* WO3 [P212121, #19]: r2SCAN cell volume per atom 13.3 Å3/atom [experiment: WO3 (P21/c): volume 13.22 Å³/atom (diffraction)]
* Ag2AlBO4 [I-4, #82]: r2SCAN largest longitudinal component of the piezoelectric stress tensor in any direction 0.52 C m⁻², highest longitudinal piezoelectric charge constant d 4.5 pC/N, maximum shear piezoelectric coefficient d 9.6 pC/N, hydrostatic d coefficient magnitude 0.0 pC/N, maximum longitudinal g coefficient 48.5 mV m/N, maximum thickness-mode electromechanical coupling coefficient k_t² 1.3 %